First-principles data

shandite-type Rh₃Pb₂S₂ by DFT (r2SCAN) → cell length a 5.751 Å, cell length c 13.94 Å; vs experimental value: a = 5.696 Å (293 K, X-ray diffraction)
Ge2Si (space group I41/amd), (101) surface, 3.9 Å film, hydrogen-capped by DFT-PBEsol → ionisation energy 4.93 eV